{"formula": "SrMn₂As₂", "sg": "P3̄m1, trigonal", "xc": "PBE+U", "volume [Å³ per atom]": 24.7}
{"formula": "orthorhombic SiSe2", "sg": "Ibam", "xc": "BLYP", "remark": "it relaxed far from the starting structure", "volume [Å³ per atom]": 105.5, "measured": "volume = 28.28 Å³/atom (diffraction)"}
{"formula": "chalcopyrite manganese germanium diarsenide", "xc": "revPBE", "volume [Å³ per atom]": 24.3}
{"formula": "NbN", "sg": "Fm-3m", "xc": "r²SCANh", "volume [Å³ per atom]": 10.6, "measured": "volume = 10.47 Å³/atom (diffraction)"}
{"formula": "Zr2Ga", "sg": "I4/mcm", "xc": "r²SCAN", "volume [Å³ per atom]": 20.3, "measured": "volume = 20.39 Å³/atom (diffraction)"}
{"formula": "layered perovskite distrontium ruthenate", "sg": "I4/mmm, tetragonal", "xc": "HSE06", "volume [Å³ per atom]": 13.6, "measured": "volume = 13.64 Å³/atom (diffraction)"}
{"formula": "Ca₂CuO₃ (dicalcium cuprate)", "sg": "Immm, orthorhombic", "xc": "r²SCAN", "volume [Å³ per atom]": 12.4, "measured": "volume = 12.56 Å³/atom (diffraction)"}
{"formula": "K2Zn(CN)4", "sg": "Fd-3m", "xc": "PBE+D3", "volume [Å³ per atom]": 22.3, "measured": "volume = 22.41 Å³/atom (diffraction)"}